DFT results

Crystal  Space group  Case  Functional  Remark  Result  experiment
Pb3BiV3O12  Cc  geometry optimized with r2SCAN  HISS  -  calculated smallest direct band-gap energy Eg,dir 4.27 eV  -
Ti5Ge3  P6_3/mcm  -  PBE+D3  -  heat of formation -0.8 eV per atom  formation enthalpy = -558.4 kJ/mol (powder, 298 K, Knudsen effusion mass spectrometry)
spinel zinc gallate  -  -  optB88-vdW  -  calculated band gap Eg 2.4 eV  -
α-lithium orthoborate  -  -  HSEsol  -  calculated band gap Eg 7.3 eV  -
hafnium tin carbide MAX phase  -  -  vdW-DF2  -  cell volume per atom 19 A^3/atom  -
Cs2MgGe3Se8  P2_12_12_1  -  BLYP  it relaxed far from the starting structure  heat of formation -0.8 eV per atom  -
1T-hafnium ditelluride  -  -  r2SCAN+D4  -  cell volume per atom 31 A^3/atom  -
In4Se3 (tetraindium triselenide)  Pnnm  -  MS2  -  cell volume per atom 28 A^3/atom  -
wolframite-type magnesium molybdate  P2/c  -  HSEsol  -  cell volume per atom 11 A^3/atom  MgMoO4 (C2/m): volume = 13.23 Å³/atom (293 K, diffraction)
FeCr2O4 (iron chromite)  Fd-3m  -  r2SCAN+D3  D3 may have made this false  local spin moment on Fe 3.22 μB; local spin moment on Cr 2.42 μB  -
MgO (magnesium oxide)  -  -  AM05  -  elastic constant C33 284 GPa; elastic constant C44 144 GPa; elastic constant C66 144 GPa  C44 = 156.13 GPa (single crystal, 298 K)
green phase BaHo2CuO5  -  -  HSE06+D3  4f levels left out  calculated band gap Eg 3.8 eV  -
LiMgVO4  Cmcm  -  r2SCAN0  -  electronic contribution to the dielectric constant 3.18  -
RuGa2  Fddd  -  rVV10  -  length of lattice vector a 4.826 Å; unit-cell parameter b 8.354 Å; unit cell dimension c 8.812 Å  a = 8.19, c = 8.712 Å (orthorhombic TiSi2 type, ceramic, powder XRD, on the paper's own axes)
MgCu2-type HfMo2  -  -  HSE06 hybrid DFT  -  cell volume per atom 18 A^3/atom  volume = 18.13 Å³/atom (diffraction)
TiBr2  P-3m1  -  DFT-LDA  -  total magnetic moment per atom 0.0 Bohr magnetons per atom  -
Ba5In4Te4S7  Imm2  -  rVV10  -  calculated smallest direct band-gap energy Eg,dir 1.04 eV  band gap = 2.13 eV (optical absorption edge)
γ-silicon nitride  Fd-3m  -  r2SCAN+D4  -  length of lattice vector a 7.712 Å  a = 7.738 Å (γ, spinel)
sillenite-type Bi12GeO20  -  -  r2SCAN meta-GGA  of the electrons alone, at long wavelengths  refr. index 2.38; birefringence 0.000  refractive index = 2.54 (single crystal, at 660 nm)
pyrite-type platinum diantimonide  -  -  r2SCAN+D3  -  polycrystalline shear modulus G 73.3 GPa; E_iso 184 GPa; Poisson's ratio (polycrystalline average) 0.253; elastic constant C11 256 GPa; elastic constant C12 57.8 GPa; elastic constant C13 57.8 GPa  C11 = 260 GPa (pyrite, single crystal, 298 K, ultrasonic pulse-echo), C12 = 68 GPa (pyrite, single crystal, 298 K, ultrasonic pulse-echo)
A15 Ti3Ir  Pm-3n  -  BLYP  -  total magnetic moment per atom 0.0 Bohr magnetons per atom  -
hcp yttrium  P6_3/mmc  -  MS2  -  total magnetic moment per atom 0.6 Bohr magnetons per atom  -
cubic BaSnO3  Pm-3m  on the r2SCAN structure  DD-r2SCANH with spin-orbit coupling  -  calculated smallest direct band-gap energy Eg,dir 3.94 eV  smallest direct gap = 3.1 eV (cubic perovskite, single crystal, optical transmission)
B1 yttrium monosulfide  -  -  r2SCAN+D3  -  cell volume per atom 21 A^3/atom  volume = 20.65 Å³/atom (diffraction)